Formula	Symmetry	System	Functional	Remark	Maximum zone-center phonon frequency (no LO-TO splitting) [cm^-1]	experiment
NbV2Si6	C222	-	PET-MAD-S 1.6 (machine-learned potential)	without LO-TO splitting	438	-
Cd2Hg2ZnSe5	Cm	-	GGA-PBEsol	without LO-TO splitting	208	-
Sr2LuSbO6	C2/m	-	GGA-PBEsol	without LO-TO splitting	739	-
Nb7Cu	P4/mmm	on the lattice of Nb7Au	r²SCAN	without LO-TO splitting	235	-
YLaPdCu	F-43m	-	GGA-PBEsol	without LO-TO splitting	131	-
HfNi5	Cmmm	on the lattice of HfPd5	r²SCAN	without LO-TO splitting	125	-
Y2Co3Al	R-3m	-	HSE	without LO-TO splitting	379	-
TiTaNb2Mo4	R-3m	-	PET-MAD-S 1.6 (machine-learned potential)	without LO-TO splitting	234	-
Mn3AuN	Pm-3m	-	GGA-PBEsol	not the ground state; without LO-TO splitting	578	-
ScInSe2	R3m	-	SevenNet-l3i5 (machine-learned potential)	without LO-TO splitting	234	-
Ba2ScTaO6	P4/mmm	-	GGA-PBEsol	without LO-TO splitting	786	-
Ti2Pt2GeSi	R3m	-	GGA-PBEsol	without LO-TO splitting	334	-
CaCu4In	F-43m	ε_[001] = +0.75%, uniaxial	HSE	without LO-TO splitting	232	-
W2OF8	C2/m	-	r²SCAN+rVV10	without LO-TO splitting	857	-
In4GaBP6	C222	-	r²SCAN	without LO-TO splitting	550	-
Zr2As	I4/mmm	-	SevenNet-l3i5 (machine-learned potential)	without LO-TO splitting	244	-
Ag2InGaO4	Pmma	-	r²SCAN	without LO-TO splitting	671	-
CsKWO2F4	Cm	(001) plane strained biaxially by -1.5%	r²SCAN	without LO-TO splitting	880	-
CsAlSe3	Cc	(001) plane strained biaxially by +1.6%	PET-OMAD-S (machine-learned potential)	without LO-TO splitting	393	-
MnIrPtAu	Pmmm	on the lattice of TiIrPtAu	r²SCAN	without LO-TO splitting	197	-
Y2B	R-3m	in the unit cell of Y2C	r²SCAN	without LO-TO splitting	455	-
PbCdSn2Te4	P2/m	-1.6% uniaxial strain along [001]	PET-OMat-S (machine-learned potential)	without LO-TO splitting	110	-
BSi2P	I-42d	pressure: 8 GPa	PET-MAD-S 1.6 (machine-learned potential)	without LO-TO splitting	804	-
lithium fluoride	P63/mmc	-	GGA-PBEsol	without LO-TO splitting	441	LiF (Fm-3m): highest zone-centre phonon = 305.2 cm⁻¹